DFT results

With rev-vdW-DF2, we obtain for monoclinic C₆N₄ in P2₁/c, No. 14 (+1.6% biaxial (010) strain at constant perpendicular cell length) a CBM effective mass of 1.56 m0.
Calculations on monoclinic CdAg₂GeTe₃Se in Cm, No. 8 with r²SCAN yield a θ_D from the mean sound velocity of 166.3 K.
Calculations on orthorhombic FeTl₂FCl₃ in Immm, No. 71 with r²SCAN+rVV10 (remark: not the ground state; doubtful: it includes the strain energy of another functional's geometry) yield a ΔH_f of -1.45 eV per atom.
With GGA-PBEsol, we obtain for TiMnFePt in F-43m (+1.5% biaxial strain in the (001) plane) an orbital magnetic moment of the most magnetic element of 0.024 μB, a strain energy of 2.850 meV per atom and an average in-plane normal stress (+ tensile, − compressive) of 2.635 GPa.
With GGA-PBEsol, we obtain for RhAgPtNiAl4 in Pmmm an average DOS within approximately ±0.2 eV of the Fermi level of 0.381 states/eV per atom, a polycrystalline shear modulus in the Voigt-Reuss-Hill approximation of 47.20 GPa, a Hill-averaged Young's modulus of 129.5 GPa, a Poisson's ratio (Voigt–Reuss–Hill average) of 0.372, a longitudinal sound speed in the polycrystalline material of 5.174 km/s and a polycrystalline transverse sound velocity of 2.336 km/s.
With r²SCAN+rVV10, we obtain for ZnSnSCl2 in Cmcm (+0.8% uniaxial strain along [001]) a V/N of 22.4 Å3/atom.
Calculations on orthorhombic La₂AsTe in Cmme, No. 67 with r²SCAN yield a bulk modulus K of 63 GPa.
With MACE-MPA-0 (machine-learned potential), we obtain for ZrMoGaC in P3m1 a ΔH_f of -0.44 eV per atom.
With r²SCAN, we obtain for Mo3RhPt2 in P3m1 a ΔH_f of 0.03 eV per atom.
With WC, we obtain for hexagonal TlY₂CsTe₄ in P6̄m2, No. 187 a CBM effective mass of 0.48 m0.
Calculations on monoclinic Cu₂Co₅ in C2/m, No. 12 with N12 yield an average DOS within approximately ±0.2 eV of the Fermi level of 1.130 states/eV per atom, a near-E_F spin polarization of -76.02 % and a maximum local spin moment of 1.582 μB.
Calculations on HfZrSn2S8 in P2/m (+6.75% shear strain between [100] and [010]) with PBEsol0 yield a calculated smallest direct gap of 2.178 eV.
With r²SCAN, we obtain for monoclinic Sn₂MoZrS₈ in C2/m, No. 12 a calculated energy gap of 0.00 eV.
In the lab, AuCrS2 (R3m) shows a volume of 18.78 Å³/atom (diffraction). With GGA-PBEsol, we obtain for AuCrS2 in P2/c (remark: not the ground state) a V/N of 17.9 Å3/atom.
Calculations on rhombohedral Cu₂MnTeO₆ in R3, No. 146 (+1.5% biaxial (0001) strain at constant perpendicular cell length) with MS-PBEl yield an average DOS within approximately ±0.2 eV of the Fermi level of 0.619 states/eV per atom, a near-E_F spin polarization of -27.45 % and a maximum local spin moment of 2.737 μB.
With HSE03, we obtain for rhombohedral FeLa₂BaO₆ in R3̄, No. 148 a calculated energy gap of 2.52 eV.
Calculations on tetragonal Ni₂Ir₄Ti₂B in I4/mmm, No. 139 with GGA-PBEsol yield a ΔH_f of -0.63 eV per atom.
With rev-vdW-DF2, we obtain for InGaTe2 in P3m1 a ΔH_f of -0.29 eV per atom.
Calculations on orthorhombic C₄H₆I₂N₂Zn in Cmcm, No. 63 with r²SCAN+rVV10 yield a calculated energy gap of 4.23 eV.
With HISS, we obtain for orthorhombic CuIrHf in Cmcm, No. 63 a calculated energy gap of 0.00 eV.
With r²SCAN, we obtain for triclinic KHTeO₃ in P1̄, No. 2 a calculated smallest direct gap of 3.935 eV.
Calculations on Heusler Fe₂MnSi (+3% biaxial (001) strain at constant perpendicular cell length) with GGA-PBEsol yield a nearest-neighbor distance averaged over all atoms of 2.448 Å, a minimum first-shell distance around Mn of 2.448 Å and a first-shell Mn bond distance (max.) of 2.448 Å.
With GGA-PBEsol, we obtain for K5HBr4 in R-3m a ΔH_f of -1.51 eV per atom.
Calculations on orthorhombic In₂NaCl₃ in Immm, No. 71 with GAM yield a ΔH_f of -1.18 eV per atom.
With LDA, we obtain for tetragonal TiZrSi in P4/nmm, No. 129 an average DOS within approximately ±0.2 eV of the Fermi level of 0.685 states/eV per atom.
With LDA, we obtain for InAl2PSb2 in Cm a ΔH_f of -0.22 eV per atom.
Calculations on orthorhombic GeSe (-1.5% [010] uniaxial strain) with TM yield a CBM effective mass of 0.26 m0.
With HSE06+BSE, we obtain for tetragonal Mo₂PbSrO₈ in I4̄, No. 82 (remark: doubtful: the k-points may have missed a band edge, or a crossing of bands) a lowest direct exciton binding energy of 1.161 eV.
With HSE, we obtain for monoclinic Bi₂Ag₂LiRb₃ in Pm, No. 6 a calculated energy gap of 1.10 eV.
With r²SCAN, we obtain for Na2SnSeTe in P21/m a 589 nm refractive index of 2.276, an optical extinction coefficient at a wavelength of 589 nm of 0.955, a 193 nm refractive index of 1.537 and an optical extinction coefficient at a wavelength of 193 nm of 1.651.
With r²SCAN, we obtain for monoclinic Ca₄GeTe₂S₃ in C2, No. 5 (-1.6% [100] uniaxial strain) a V/N of 26.5 Å3/atom.
With r²SCAN+D3(BJ), we obtain for monoclinic C₆H₄BrNO in P2₁, No. 4 (P = 3 GPa) a lowest zone-center optical phonon frequency (negative if imaginary) of 59.02 cm⁻¹.